Computed values

## CdI2-type Se2Sn, +2.25% strain along [11-20], no Poisson relaxation
GW (G0W0 from PBE) results
computed min. direct gap: 1.076 eV
observed: unstrained Se2Sn (CdI2 type, P-3m1): smallest direct gap 1.62 eV (single crystal, 300 K, forbidden direct transitions, optical absorption edge)

## CuIn (P-6m2)
DFT-PBEsol results
remark: doubtful
avg. Fermi velocity v_F: 10.18 10⁵ m/s

## Mg2Be2TeSe3 (R3m)
DFT-PBE results
average volume per atom: 24.1 A^3/atom

## ordered Mg0.2Hg0.8O (R3m, No. 160)
SevenNet-l3i5+D3(BJ) (machine-learned potential) results
heat of formation: -0.65 eV atom⁻¹

## Cr5Te8 (C2/m, No. 12), biaxially strained by -1% in the (001) plane
MACE-MPA-0 (machine-learned potential) results
remark: doubtful: it relaxed to a cell whose proportions differ from the given one's by over 8%
energy relative to the unstrained structure: 1.279 meV atom⁻¹
average in-plane normal stress (+ tensile, − compressive): -0.803 GPa

## Cd7S3Se2Te2 (Imm2), -0.5% biaxial strain in the (010) plane
PBE+D3(BJ) results
hole eff. mass (directional harmonic avg.): 0.180 m₀

## As2SSeTh2 (P2_1/m, No. 11), 3 GPa
DFT-PBEsol results
average volume per atom: 21.9 A^3/atom

## Al2Ga2O8Sn (C2/m, No. 12), biaxially strained by -1% in the (100) plane
r²SCAN+D3(BJ) results
computed min. direct gap: 3.894 eV

## Mo3VS2Te6 (Pmm2), +3% biaxial strain in the (010) plane
rev-vdW-DF2 results
average volume per atom: 24.5 A^3/atom

## Al2PAs (Cm)
PBE0 results
computed min. direct gap: 3.134 eV

## Ru2IrNi (Pmm2), +1% uniaxial strain along [100]
DFT-PBEsol results
density of states within about 0.2 eV of the Fermi energy: 1.168 states/eV per atom
avg. Fermi velocity v_F: 3.141 10⁵ m/s
energy relative to the unstrained structure: 1.542 meV atom⁻¹
stress along the uniaxial loading direction (positive for tension): 4.032 GPa

## ordered Si0.75Ge0.25O2 (R-3, No. 148)
PET-OMAD-S+D3(BJ) (machine-learned potential) results
average volume per atom: 7.6 A^3/atom

## BN (P6_3/mmc, No. 194), biaxially strained by -0.5% in the (0001) plane
non-SCC DFTB+LJ (tight binding) results
computed min. direct gap: 3.490 eV
observed: BN (hexagonal layered, P63/mmc): smallest direct gap 6.36 eV (film, 300 K, photocurrent excitation spectroscopy)

## Ga2S4Zn (P-42m, No. 111)
HSE06@PBE results
computed min. direct gap: 3.157 eV

## half-Heusler AuMgSn (F-43m, No. 216), 4.5 GPa
DFT-PBEsol results
density of states within about 0.2 eV of the Fermi energy: 0.326 states/eV per atom
avg. Fermi velocity v_F: 10.45 10⁵ m/s

## Al2COZr4 (P-31m, No. 162)
MACE-MPA-0 (machine-learned potential) results
B_0: 123 GPa

## Fe4MnNi11 (Cm, No. 8)
MACE-MPA-0 (machine-learned potential) results
remark: without LO-TO splitting
highest Γ-point phonon frequency: 256 cm⁻¹

## F6K2Si (Fm-3m, No. 225), biaxially strained by +0.5% in the (111) plane
PET-MAD-S 1.6+D3(BJ) (machine-learned potential) results
average volume per atom: 14.2 A^3/atom
observed: unstrained F6K2Si (Fm-3m): volume 14.99 Å³/atom (diffraction)

## ordered W0.5Mo0.5Si2 (C2/m, No. 12), biaxially strained by -2% in the (001) plane
DFT-PBEsol results
average volume per atom: 12.9 A^3/atom

## CdZnIn4O8 (F-43m)
DFT-PBE results
remark: doubtful
hole eff. mass (directional harmonic avg.): 3.810 m₀

## zinc-blende CdSe (F-43m, No. 216)
r²SCAN+D4 results
B_0: 53 GPa
observed: CdSe (P63mc): bulk modulus 55 GPa

## Se2V, two-dimensional structure
DFT-PBEsol results
density of states within about 0.2 eV of the Fermi energy: 0.695 states/eV per atom
degree of spin polarisation around E_F: -12.83 %
largest local spin magnetic moment μ_spin: 0.300 Bohr magnetons

## Mg4GeSiO8 (P3m1)
DFT-r2SCAN results
computed min. direct gap: 4.662 eV

## NbZr3O8 (R-3m)
DFT-PBE results
remark: doubtful
density of states within about 0.4 eV of the Fermi energy: 0.320 states/eV per atom